At the MN15 level, MgZn3O4 (P-43m) (-3% uniaxial strain along [001]) shows a theoretical smallest direct gap of 4.738 eV. Measurements on MgZn3O4 (alloy, P63mc) find a band gap of 3.83 eV (film, optical absorption).